Crystal  Space group  Theory  Formation energy [eV per atom]  observed
MoO6SbSc  P-6m2  r2SCAN+rVV10  -2.2  -
NbMnC2  R-3m  r2SCAN  -0.2  -
IrMo3Te5  P1  r2SCAN+rVV10  -0.2  -
Ag5F14Fe3  R-3m  r2SCAN  -2.0  -
CO3SZn2  P2  r2SCAN+rVV10  -1.4  -
phosphoryl nitride  Cmcm  r2SCAN  -1.0  PON (alloy, I-42d): formation enthalpy -371.7 kJ/mol (298 K, high-temperature solution calorimetry in sodium molybdate melt)
O6Ti2W  P-42_1m  r2SCAN+U  -2.9  -
O4SeTe  P2_1  r2SCAN+rVV10  -0.9  -
CuIr2O5  P2_1  r2SCAN  -0.8  -
SrNiC  I4/mmm  r2SCAN  0.1  -
HgS4Se2  C2  r2SCAN  0.0  -
zirconium monoboride  Cmcm  r2SCAN  -0.7  -